According to PBEsol, NaIn2GaCl4 [P2/m] has a volume of 27 Å³ per atom.
Measurements on unstrained GaN (P63mc) find a volume of 11.52 Å³/atom (diffraction). At the BEEF-vdW level, wurtzite GaN [P63mc] (+3% biaxial strain in the (11-20) plane) shows a volume of 12 Å³ per atom.